Within DFT (LDA), Ni3Cu4 (I4/mmm) (under an applied pressure of 16 GPa) is found to have a net spin moment of 0.09 μ_B/atom.

Within DFT-PBEsol, TiNi2Cu (Fm-3m) (in the TiNi2Au lattice) is found to have a net spin moment of 0.00 μ_B/atom.

Co2CuAl3 (C2/m) (biaxially strained by -1.2% in the (001) plane) was studied in DFT-PBE, where its net spin moment equals 0.17 μ_B/atom.

Within DFT-PBE, MnRuAs (P-62m) (biaxially strained by +3% in the (0001) plane) is found to have a net spin moment of 1.36 μ_B/atom. In experiments on unstrained MnRuAs (P-62m), the saturation moment per atom is 1.32 μB (powder, saturation magnetization).

Within DFT-PBE, HfRuN2 (P4/mmm) is found to have a net spin moment of 0.10 μ_B/atom.

ordered Sr0.5Ca0.5RuO3 (I-42m) (biaxially strained by +2% in the (001) plane) was studied in DFT-PBEsol (remark: doubtful), where its net spin moment equals 0.08 μ_B/atom.

Within DFT (LDA), Ti2VS2Se4 (P3m1) (+0.75% uniaxial strain along [1-100]) is found to have a net spin moment of 0.09 μ_B/atom.

Within DFT-PBEsol, La2ScFeO6 (P4/mmm) (in the La2ScAlO6 lattice) is found to have a net spin moment of 0.23 μ_B/atom.

InGaCuO4 (R3m) (uniaxially strained by +1.5% along [11-20], zero transverse strain) was studied in DFT-PBE, where its net spin moment equals 0.14 μ_B/atom.

MnSe (R-3m) (biaxially strained by +2% in the (0001) plane) was studied in WC, where its net spin moment equals 0.00 μ_B/atom.

MnMgOS (Cm) was studied in DFT-PBE, where its net spin moment equals 0.00 μ_B/atom.

CoAu2Ag (Pmm2) (biaxially strained by +1.5% in the (001) plane) was studied in DFT (LDA), where its net spin moment equals 0.44 μ_B/atom.